Q: What does DFT (PBEsol) give for trigonal CsRbTiF6 (cesium rubidium titanium fluoride) (P3m1, No. 156)?
A: The lattice constant a is 6.041 Å, the lattice constant c is 4.914 Å, the density is 4.066 g/cm³ and the mean distance to the nearest neighbour is 2.138 Å.

Task: estimate the r2SCAN+D3(BJ) result for BrF3 (Cmc21) (remark: doubtful).
Answer: lattice constant a 5.204 Å, lattice constant b 7.402 Å, lattice constant c 6.257 Å, mean distance to the nearest neighbour 1.843 Å and shortest distance from Br to its first shell of neighbours 1.772 Å
Experimentally, BrF3 (Cmc21) has a = 5.315, b = 7.305, c = 6.624 Å (diffraction, on the paper's own axes).

Q: What does DFT (PBEsol) give for hexagonal LaScO3 (lanthanum scandium oxide) (P63/mmc, No. 194) (+1% strain applied along the [0001] axis)?
A: The lattice constant a is 3.725 Å, the lattice constant c is 12.35 Å, the density is 5.191 g/cm³, the mean distance to the nearest neighbour is 2.127 Å, the shortest distance from Sc to its first shell of neighbours is 2.030 Å and the longest distance from Sc to its first shell of neighbours is 2.150 Å.
In the lab, unstrained LaScO3 (perovskite, Pnma) shows a density of 5.786 g/cm³ (from unit-cell volume).

Q: What does DFT (PBE) give for tetragonal TiIrO4 (titanium iridium oxide) (I-4m2, No. 119) (+1% strain applied along the [110] axis)?
A: The lattice constant a is 3.869 Å, the lattice constant c is 9.828 Å, the density is 6.865 g/cm³, the mean distance to the nearest neighbour is 1.981 Å, the shortest distance from Ir to its first shell of neighbours is 1.984 Å and the longest distance from Ir to its first shell of neighbours is 2.049 Å.

Q: What does DFT-LDA give for wurtzite AlAs (P63mc, No. 186) (+0.75% strain applied along the [1-100] axis)?
A: The lattice constant a is 4.002 Å, the lattice constant c is 6.539 Å, the density is 3.751 g/cm³, the mean distance to the nearest neighbour is 2.444 Å, the shortest distance from Al to its first shell of neighbours is 2.444 Å and the longest distance from Al to its first shell of neighbours is 2.452 Å.
In experiments on unstrained AlAs (zincblende, F-43m), the density is 3.76 g/cm³ (calculated from lattice parameter).

Task: estimate the DFT (PBE) result for tetragonal Pb2BiTaO6 (lead bismuth tantalum oxide) (P4/mmm, No. 123).
Answer: lattice constant a 4.274 Å, lattice constant c 8.579 Å, density 9.540 g/cm³ and mean distance to the nearest neighbour 2.246 Å

Task: estimate the PBE+D3(BJ) result for monoclinic HfZrS4 (hafnium zirconium sulfide) (C2/m, No. 12) (biaxially strained by +1% in the (100) plane).
Answer: lattice constant a 13.06 Å, lattice constant b 3.653 Å, lattice constant c 6.325 Å, density 5.007 g/cm³, mean distance to the nearest neighbour 2.546 Å and shortest distance from Hf to its first shell of neighbours 2.541 Å

Task: estimate the r2SCAN meta-GGA result for orthorhombic ZrSi3O8 (Fmm2, No. 42) (biaxially strained by -1.5% in the (100) plane).
Answer: lattice constant a 5.531 Å, lattice constant b 12.73 Å, lattice constant c 13.74 Å, density 2.083 g/cm³, mean distance to the nearest neighbour 1.632 Å and shortest distance from Si to its first shell of neighbours 1.600 Å

Task: estimate the rVV10 result for trigonal TaSi4C3Ge2 (P3m1, No. 156).
Answer: lattice constant a 3.061 Å, lattice constant c 18.13 Å, density 5.357 g/cm³, mean distance to the nearest neighbour 2.101 Å, shortest distance from Ta to its first shell of neighbours 2.125 Å and longest distance from Ta to its first shell of neighbours 2.125 Å

Q: What does DFT-LDA give for rhombohedral GeSi7 (R3m, No. 160)?
A: The lattice constant a is 3.844 Å, the lattice constant c is 37.64 Å, the density is 2.784 g/cm³, the mean distance to the nearest neighbour is 2.346 Å, the shortest distance from Ge to its first shell of neighbours is 2.365 Å and the longest distance from Ge to its first shell of neighbours is 2.385 Å.

Q: What does DFT (PBEsol) give for LaScHf2O7 (C2)?
A: The lattice constant a is 6.900 Å, the lattice constant b is 9.145 Å, the lattice constant c is 5.450 Å, the density is 6.359 g/cm³, the mean distance to the nearest neighbour is 2.006 Å and the β of the conventional cell is 97.44 °.

Q: What does DFT (PBE) give for Ta3NbS10 (P4mm) (at 2 GPa)?
A: The lattice constant a is 6.493 Å, the lattice constant c is 11.00 Å, the density is 3.425 g/cm³, the mean distance to the nearest neighbour is 2.307 Å, the shortest distance from S to its first shell of neighbours is 2.248 Å and the longest distance from S to its first shell of neighbours is 2.353 Å.

Task: estimate the DFT (PBEsol) result for rhombohedral Y2Sc3In2N7 (yttrium scandium indium nitride) (R3m, No. 160).
Answer: lattice constant a 3.297 Å, lattice constant c 55.57 Å, density 6.097 g/cm³, mean distance to the nearest neighbour 2.294 Å, shortest distance from In to its first shell of neighbours 2.325 Å and longest distance from In to its first shell of neighbours 2.341 Å

Task: estimate the DFT (PBE) result for tetragonal GeSb2Se4 (I-4m2, No. 119).
Answer: lattice constant a 5.732 Å, lattice constant c 11.33 Å, density 5.639 g/cm³, mean distance to the nearest neighbour 2.835 Å, shortest distance from Se to its first shell of neighbours 2.806 Å and longest distance from Se to its first shell of neighbours 2.866 Å

Q: What does DFT (PBEsol) give for rhombohedral SnGe (tin germanide) (R3m, No. 160) (biaxially strained by +1% in the (0001) plane)?
A: The lattice constant a is 4.355 Å, the lattice constant c is 53.37 Å, the density is 5.439 g/cm³, the mean distance to the nearest neighbour is 2.613 Å, the shortest distance from Sn to its first shell of neighbours is 2.648 Å and the longest distance from Sn to its first shell of neighbours is 2.824 Å.

Task: estimate the DFT (PBE) result for Pb2SnTiO6 (R3m).
Answer: lattice constant a 5.742 Å, lattice constant c 14.20 Å, density 8.316 g/cm³, mean distance to the nearest neighbour 2.088 Å, shortest distance from O to its first shell of neighbours 1.919 Å and longest distance from O to its first shell of neighbours 2.145 Å

Task: estimate the DFT (PBE) result for orthorhombic Nb5C2N3 (Immm, No. 71) (biaxially strained by +2.4% in the (001) plane).
Answer: lattice constant a 3.215 Å, lattice constant b 4.533 Å, lattice constant c 15.53 Å, density 7.785 g/cm³, mean distance to the nearest neighbour 2.214 Å and shortest distance from N to its first shell of neighbours 2.230 Å

Task: estimate the DFT (PBE) result for orthorhombic K2MnPI (Ima2, No. 46) (biaxially strained by +3% in the (100) plane) (remark: not the ground state).
Answer: lattice constant a 6.577 Å, lattice constant b 7.840 Å, lattice constant c 13.94 Å, density 2.689 g/cm³, mean distance to the nearest neighbour 2.966 Å and shortest distance from P to its first shell of neighbours 2.372 Å

Q: What does PBE+D3(BJ) give for Sb2Se3 (Pnma) (-2% biaxial strain in the (100) plane)?
A: The lattice constant a is 11.94 Å, the lattice constant b is 3.908 Å, the lattice constant c is 11.10 Å, the density is 6.165 g/cm³, the mean distance to the nearest neighbour is 2.695 Å and the shortest distance from Sb to its first shell of neighbours is 2.653 Å.
As measured, Sb2Se3 (Pnma) has a = 11.781, b = 3.977, c = 11.631 Å (powder X-ray diffraction, on the paper's own axes). As measured, unstrained Sb2Se3 (Pnma) has a density of 5.81 g/cm³ (300 K).

Q: What does r2SCAN meta-GGA give for tetragonal SrCaGaTaO6 (I-4, No. 82) (biaxially strained by +3.6% in the (001) plane)?
A: The lattice constant a is 5.695 Å, the lattice constant c is 7.723 Å, the density is 6.290 g/cm³, the mean distance to the nearest neighbour is 2.083 Å, the shortest distance from O to its first shell of neighbours is 1.902 Å and the longest distance from O to its first shell of neighbours is 2.073 Å.

Task: estimate the DFT (PBEsol) result for rhombohedral InAl4N5 (indium aluminum nitride) (R-3m, No. 166).
Answer: lattice constant a 2.946 Å, lattice constant c 36.45 Å, density 5.325 g/cm³, mean distance to the nearest neighbour 2.067 Å, shortest distance from In to its first shell of neighbours 2.253 Å and longest distance from In to its first shell of neighbours 2.253 Å

Q: What does DFT (PBEsol) give for rhombohedral Zn3InAlO6 (zinc indium aluminum oxide) (R3m, No. 160) (9 GPa)?
A: The lattice constant a is 3.227 Å, the lattice constant c is 41.16 Å, the density is 5.824 g/cm³, the mean distance to the nearest neighbour is 1.939 Å, the shortest distance from In to its first shell of neighbours is 1.919 Å and the longest distance from In to its first shell of neighbours is 1.919 Å.

Task: estimate the r2SCAN meta-GGA result for Cu3Au-type Pt3Sn.
Answer: lattice constant a 4.030 Å, density 17.87 g/cm³, mean distance to the nearest neighbour 2.849 Å, shortest distance from Sn to its first shell of neighbours 2.849 Å and longest distance from Sn to its first shell of neighbours 2.849 Å
In experiments on Pt3Sn (Pm-3m), a = 4 Å (diffraction).

Q: What does DFT (PBE) give for Co3Pd2Ni2 (R3m) (-0.8% biaxial strain in the (0001) plane)?
A: The lattice constant a is 2.595 Å, the lattice constant c is 44.10 Å, the density is 9.823 g/cm³, the mean distance to the nearest neighbour is 2.521 Å, the shortest distance from Pd to its first shell of neighbours is 2.595 Å and the longest distance from Pd to its first shell of neighbours is 2.669 Å.